At the PET-OMat-S (machine-learned potential) level, Ga₂AsCl (Pmn2₁) (remark: doubtful: it includes the strain energy of another functional's geometry) shows an enthalpy of formation of -0.45 eV/atom.

According to PBE, Mo2Se3Te (P3m1) (-1.2% biaxial strain in the (0001) plane) has a harmonic mean of the directional hole effective masses of 1.427 m_0.

According to AM05, bcc Ag (remark: doubtful: it includes the strain energy of another functional's geometry) has an energy relative to fcc of 30.23 meV per atom.

According to PBEsol, w-AlN ([112̄0] axis strained uniaxially by +2%) has a ΔE vs. the undeformed cell of 3.909 meV per atom and a uniaxial normal stress (compression negative) of 5.980 GPa.

At the HSE06 level, LiBSe₂ (P3m1) shows a calculated band gap Eg of 0.82 eV.

At the PBE level, the gallium telluride Ga₃Te (Fm3̄m) (remark: doubtful: it includes the strain energy of another functional's geometry) shows an enthalpy of formation of 0.12 eV/atom.

At the PBE level, InGaPSb (P3m1) shows an average volume per atom of 28.1 Å3/atom.

According to PBE, rock-salt AgCl (remark: without LO-TO splitting) has an ω_max(Γ) of 93 cm-1. Experiment gives it a highest zone-centre phonon of 119 cm⁻¹ (25 K, far-infrared reflection).

At the PBEsol level, Hg3Zn2S3Se2 (R3m) shows a crystal density of 6.768 g/cc, an avg. NN distance rNN of 2.432 Å, a lattice parameter along the a axis of 4.089 Å, a c-axis length of 50.15 Å and an average nearest-neighbor distance at the 4-coordinate Hg site of 2.553 Å.

According to LDA, VTiCN (P4/mmm) (-1% uniaxial strain along [001]) has a DOS within ~0.2 eV of EF of 0.506 states/eV per atom, an average electron speed at the Fermi level of 5.135 10⁵ m/s and a uniaxial normal stress (compression negative) of -7.109 GPa.

According to HSE06@PBE, Ga₄Al₄As₇Sb (Pm) (uniaxial strain ∥ [001]: -3%, transverse dimensions constant) has a calculated band gap Eg of 1.32 eV.

At the LDA level, HfZrN2O (Cm) (remark: doubtful) shows a me* of 1.74 m_0.